DFT results

1. Fe3OF5 (Cmmm): r2SCAN+U net magnetic moment 0.1 μB per atom
2. B₂AsP (P4̄m2): r2SCAN+rVV10 volume 13 Å³ per atom
3. potassium titanium arsenide (KTiAs) (P4/nmm): r2SCAN+rVV10 calculated band gap 0.0 eV
4. Na₂SbAsSe₄ (P1): r2SCAN+rVV10 formation energy -0.7 eV per atom
5. Fe6Si6H (P3): DFT (r2SCAN) density 6.32 g/cm³, energy above competing phases 42 meV/atom, cohesive energy 4.70 eV/atom, states at Fermi level 0.13 per eV per atom
6. potassium barium telluride (K₅Ba₂Te₃) (R3m): r2SCAN+rVV10 formation energy -1.1 eV per atom
7. silver niobate (Pmc2₁): an optimally tuned hybrid with spin-orbit coupling calculated band gap 4.3 eV [measured: AgNbO3 (Pbcm): band gap 2.8 eV (polycrystal, UV-vis absorption)]
8. ZnSrOTe (P6₃mc), carriers: holes: a thermal average over PBEsol's bands (fitted to HSE06's, with spin-orbit coupling) holes' conductivity mass on HSE06's bands 0.350 mₑ
9. niobium vanadium oxide (NbVO₅) (C2): r2SCAN+U net magnetic moment 0.0 μB per atom
10. mercury zinc beryllium selenide (HgZn₂BeSe₄) (I4̄2m), (110) face: r2SCAN+rVV10 surface energy 0.5 J/m²
11. LaMg₉Pd₂ intermetallic (I4₁/amd): DFT (r2SCAN) calculated band gap 0.0 eV
12. lithium beryllium selenide (Li₂BeSe₂) (Ibam): r2SCAN+rVV10 net magnetic moment 0.0 μB per atom
13. ScCoB4 (Cmmm): DFT (r2SCAN) bulk modulus 235 GPa
14. YB4 (P4/mbm), (221) surface, another cut: DFT (r2SCAN) surface energy 2.1 J/m²
15. gold gallium telluride (AuGaTe₂) (Ibam): DFT (r2SCAN) volume 31 Å³ per atom
16. beryllium aluminate (Fd3̄m): DFT (r2SCAN) volume 8 Å³ per atom [measured: BeAl2O4 (Pnma): volume 8.12 Å³/atom (298 K, diffraction)]